C15 LaRu<sub>2</sub> (#227) by HSE06 -> V/N 18.9 A^3/atom [experimental value: volume 19.10 Å³/atom (diffraction)]
alpha-ZrSi (Pnma) by vdW-DF3-opt2 -> V/N 17.6 A^3/atom [experimental value: volume 17.41 Å³/atom (diffraction)]
bcc Fe by revTPSS -> V/N 10.9 A^3/atom [experimental value: volume 11.64 Å³/atom (10 K, diffraction)]
zinc-blende HgTe by r²SCAN -> V/N 35.4 A^3/atom [experimental value: volume 33.85 Å³/atom (diffraction)]
CY<sub>2</sub> electride by revPBE -> V/N 23.5 A^3/atom [experimental value: volume 22.71 Å³/atom (diffraction)]
rock-salt NTb by r2SCAN0 -> V/N 14.8 A^3/atom [experimental value: volume 15.01 Å³/atom (diffraction)]
orthorhombic Br<sub>3</sub>CsPb by MS2 -> V/N 40.2 A^3/atom [experimental value: volume 39.83 Å³/atom (diffraction)]
TaCl3 (C2/m) by r²SCAN -> V/N 24.8 A^3/atom [experimental value: TaCl3 (Fd-3m): volume 41.17 Å³/atom (diffraction)]
calcite-type BGaO<sub>3</sub> (#167) by revPBE+D3 -> V/N 8.8 A^3/atom [experimental value: volume 8.53 Å³/atom (100 K, diffraction)]
O<sub>18</sub>Pb<sub>2</sub>Se<sub>5</sub>V<sub>3</sub> (#62) by PBE+U -> V/N 15.7 A^3/atom [experimental value: volume 14.74 Å³/atom (293 K, diffraction)]
plattnerite (O<sub>2</sub>Pb) by GGA-PBEsol -> V/N 14.2 A^3/atom [experimental value: volume 13.88 Å³/atom (diffraction)]
HoO<sub>4</sub>V (#141) by revTPSS -> V/N 13.2 A^3/atom [experimental value: volume 12.98 Å³/atom (diffraction)]
P<sub>2</sub>S<sub>8</sub>Zn<sub>3</sub> (#118) by optB88-vdW -> V/N 21.5 A^3/atom [experimental value: volume 21.31 Å³/atom (diffraction)]
pseudobrookite-type MgO<sub>5</sub>Ti<sub>2</sub> by HSE06+D3 -> V/N 11.0 A^3/atom [experimental value: volume 11.37 Å³/atom (diffraction)]
H<sub>2</sub>O<sub>7</sub>Ti<sub>3</sub> (#12) by GGA-PBEsol -> V/N 11.5 A^3/atom [experimental value: volume 11.31 Å³/atom (300 K, diffraction)]
Cu<sub>3</sub>KS<sub>2</sub> (#12) by r2SCAN+D4 -> V/N 17.4 A^3/atom [experimental value: volume 18.23 Å³/atom (diffraction)]
Ba<sub>2</sub>Cl<sub>2</sub>Cu<sub>3</sub>O<sub>4</sub> (#139) by revPBE+D3 -> V/N 19.1 A^3/atom [experimental value: volume 19.10 Å³/atom (diffraction)]
Ag<sub>3</sub>O<sub>4</sub>P (#218) by optB86b-vdW -> V/N 13.7 A^3/atom [experimental value: volume 13.68 Å³/atom (diffraction)]
tetragonal InTe<sub>2</sub>Tl by LAK -> V/N 37.6 A^3/atom [experimental value: volume 32.38 Å³/atom (diffraction)]
orthorhombic BaH<sub>2</sub> by PBE0 -> V/N 18.4 A^3/atom [experimental value: volume 18.54 Å³/atom (diffraction)]
zinc-blende HgSe by BEEF-vdW -> V/N 31.9 A^3/atom [experimental value: volume 28.15 Å³/atom (diffraction)]
AlC<sub>3</sub>Nb<sub>4</sub> MAX phase by r2SCAN+D4 -> V/N 12.9 A^3/atom
HoPt<sub>3</sub> (#221) by OFR2 -> V/N 16.7 A^3/atom [experimental value: volume 16.78 Å³/atom (diffraction)]
MnP-type NiSi by MS2 -> V/N 11.8 A^3/atom [experimental value: volume 12.10 Å³/atom (diffraction)]